With PBE+D3(BJ), we obtain for Sb2Se2Te [R3m, no. 160] ((0001) in-plane biaxial strain of -1%) a unit-cell edge length a of 4.067 Å, a unit-cell parameter c of 28.89 Å, a theoretical density of 6.369 g/cm³, a mean nearest-neighbour distance of 2.900 Å, a shortest Se nearest-neighbour distance of 2.813 Å and a longest Se–neighbour distance in the first coordination sphere of 2.998 Å. In the lab, unstrained Sb2Se2Te (R3m) shows a = 4.112, c = 29.495 Å (diffraction).

Calculations on WReS2Se2 [P-6m2, no. 187] with DFT (LDA) yield a DOS near EF (about ±0.2 eV) of 0.437 states/eV per atom.